At the r²SCAN level, orthorhombic SrMgPd (space group Pnma, No. 62) shows a magnetic moment of 0.0 Bohr magnetons per atom. At the r²SCAN level, CaPtSn (space group Pnma) shows a magnetic moment of 0.0 Bohr magnetons per atom. At the r²SCAN level, gamma-tin nitride shows a magnetic moment of 0.0 Bohr magnetons per atom. According to r2SCAN+rVV10, orthorhombic GeTeSe (space group I212121, No. 24) has a magnetic moment of 0.0 Bohr magnetons per atom. At the r2SCAN+rVV10 level, V3Ru3Si2 (space group R32) shows a magnetic moment of 0.0 Bohr magnetons per atom. At the HSE06 level, PbTiO3 (space group Cmcm) shows a magnetic moment of 0.0 Bohr magnetons per atom. At the r2SCAN+rVV10 level, SrPtN (space group P42/mmc) shows a magnetic moment of 0.0 Bohr magnetons per atom. According to r2SCAN+rVV10, tetragonal K4Cu12Se11 (space group I-42m, No. 121) has a magnetic moment of 0.0 Bohr magnetons per atom. At the r²SCAN level, monoclinic MgZn3Ti2O8 (space group Cc, No. 9) shows a magnetic moment of 0.0 Bohr magnetons per atom. At the r²SCAN level, YbSc3 (space group Pm-3m) shows a magnetic moment of 0.7 Bohr magnetons per atom. At the r²SCAN level, PaFeSb (space group F-43m) shows a magnetic moment of 0.0 Bohr magnetons per atom. At the r²SCAN level, rhombohedral NaZrSe2 (space group R-3m, No. 166) shows a magnetic moment of 0.0 Bohr magnetons per atom. At the LDA level, tetragonal dicobalt boride (space group I4/mcm, No. 140) shows a magnetic moment of 0.5 Bohr magnetons per atom. In experiments on it, the net moment is 0.54 μB/atom (at a low temperature, by magnetometry, on a single crystal). According to r²SCAN, trigonal Y2Se (space group P-3m1, No. 164) has a magnetic moment of 0.0 Bohr magnetons per atom. According to PBEsol, LiSrFe4P4 (space group P4/mmm) has a magnetic moment of 0.0 Bohr magnetons per atom. According to r2SCAN+rVV10, orthorhombic K2NaPtGe4 (space group Pmmn, No. 59) has a magnetic moment of 0.0 Bohr magnetons per atom. At the r2SCAN+D4 level, tetragonal dibromine monoxide (space group I41/amd, No. 141) shows a magnetic moment of 0.0 Bohr magnetons per atom. According to r2SCAN+rVV10, Cs4Zr3Se14 (space group C2/c) has a magnetic moment of 0.0 Bohr magnetons per atom. At the r²SCAN level, triclinic PbB2O2F4 (space group P1, No. 1) shows a magnetic moment of 0.0 Bohr magnetons per atom. At the r2SCAN+rVV10 level, Fr2NaAsI6 (space group Fm-3m) shows a magnetic moment of 0.0 Bohr magnetons per atom. According to r²SCAN, hexagonal Hf6ZnSb2 (space group P-62m, No. 189) has a magnetic moment of 0.0 Bohr magnetons per atom. At the r2SCAN+rVV10 level, HgCrO4 (space group Cmcm) shows a magnetic moment of 0.0 Bohr magnetons per atom. At the r2SCAN+rVV10 level, AcBiI (space group Cmcm) shows a magnetic moment of 0.0 Bohr magnetons per atom. At the r²SCAN level, Zr2Zn (space group I4/mmm) shows a magnetic moment of 0.0 Bohr magnetons per atom. At the HSE06 level, tetragonal calcium perrhenate (space group P4/nnc, No. 126) shows a magnetic moment of 0.0 Bohr magnetons per atom. At the r2SCAN+rVV10 level, trigonal LiC8 (space group P-3m1, No. 164) shows a magnetic moment of 0.0 Bohr magnetons per atom. At the r2SCAN+rVV10 level, trigonal AgTmTe2 (space group P3m1, No. 156) (remark: 4f moments left out) shows a magnetic moment of 0.0 Bohr magnetons per atom. At the r²SCAN level, orthorhombic Cu2Zn (space group Immm, No. 71) shows a magnetic moment of 0.0 Bohr magnetons per atom. According to r2SCAN+rVV10, Cs2HfI6 (space group P-3m1) has a magnetic moment of 0.0 Bohr magnetons per atom. According to r2SCAN+rVV10, K3OI (space group Pm-3m) has a magnetic moment of 0.0 Bohr magnetons per atom. According to r2SCAN+rVV10, AgSb2Se3Br (space group C2/m) has a magnetic moment of 0.0 Bohr magnetons per atom. According to r²SCAN, tetragonal BaCu2GeS4 (space group I-42m, No. 121) has a magnetic moment of 0.0 Bohr magnetons per atom.